DFT results

Ba2FeS4 [P-1] by r²SCAN+rVV10 → volume per atom 26.6 A^3/atom
Nb6SbTe [Pm-3] by r2SCAN → volume per atom 18.3 A^3/atom
CuTi40C10N25 [C2/m], spin polarisation off by r2SCAN → volume per atom 10.3 A^3/atom
BaIn4O7 [Cmcm] by r2SCAN → volume per atom 14.1 A^3/atom
LaZn2Ga4 [P-4m2] by PBEsol → volume per atom 19.5 A^3/atom
Zr12PtC8Bi8 [R-3m] by r2SCAN → volume per atom 19.7 A^3/atom
ordered Hg0.8Cd0.2Te [P2_1] by r²SCAN+rVV10 → volume per atom 37.5 A^3/atom
Pb7EuTh8Cl48 [P-3] by r²SCAN+rVV10 → volume per atom 31.1 A^3/atom
Tl2Sr4O7 [Cmcm] by r2SCAN → volume per atom 16.1 A^3/atom
ScAu2Zn [Fm-3m] by r2SCAN → volume per atom 17.4 A^3/atom
RuNb38O39 [Pmmm] by r2SCAN → volume per atom 12.5 A^3/atom
TlSi3As3 [P6_3/m] by r²SCAN+rVV10 → volume per atom 25.3 A^3/atom
Nd2CuO4-type La2PdO4 by HSE06 → volume per atom 14.7 A^3/atom [experimental value: volume 14.82 Å³/atom (diffraction)]
Co(IO3)2 (cobalt iodate) [P3] by r²SCAN+U → volume per atom 14.4 A^3/atom
Cd2BeO3 [Cmcm] by r2SCAN → volume per atom 12.5 A^3/atom
KIr6GeAs3 [P-6m2] by r2SCAN → volume per atom 15.9 A^3/atom
Y2AlSiSe4 [P-3m1] by HSE06 → volume per atom 28.5 A^3/atom
Ni2Ir [Cmcm] by r2SCAN → volume per atom 12.0 A^3/atom
Hf3Pd6In [P4/mmm] by r2SCAN → volume per atom 17.2 A^3/atom
CsInSe2 [P2/m], spin polarisation off by r²SCAN+rVV10 → volume per atom 36.0 A^3/atom
ThSb3N [P4/nmm] by PBEsol → volume per atom 25.0 A^3/atom
Nb2MoCN2 [Amm2] by PBEsol → volume per atom 10.5 A^3/atom
tetragonal indium(III) sulfide by r²SCAN+rVV10 → volume per atom 23.7 A^3/atom [experimental value: volume 23.49 Å³/atom (293 K, diffraction)]
ordered Ba0.4375Sr0.5625O2 [P1] by r2SCAN → volume per atom 15.6 A^3/atom
Na3SF [Im-3] by r2SCAN → volume per atom 16.8 A^3/atom
Nb3WB4 [Amm2] by r2SCAN → volume per atom 11.1 A^3/atom
Na4Li3Ba8AgTe8F8 [P-42m] by r²SCAN+rVV10 → volume per atom 25.7 A^3/atom
Mg3In2Sn3As8 [P-42m] by r²SCAN+rVV10 → volume per atom 27.6 A^3/atom
Mo3Re2C [P4132] by PBEsol → volume per atom 13.5 A^3/atom
Nb2SiB2 [Pmmn] by PBEsol → volume per atom 11.4 A^3/atom
CsSc8Te10 [Pmm2] by r2SCAN → volume per atom 31.3 A^3/atom
beta-alane by HSE06 → volume per atom 11.4 A^3/atom [experimental value: AlH3 (Pnnm): volume 9.52 Å³/atom (293 K, diffraction)]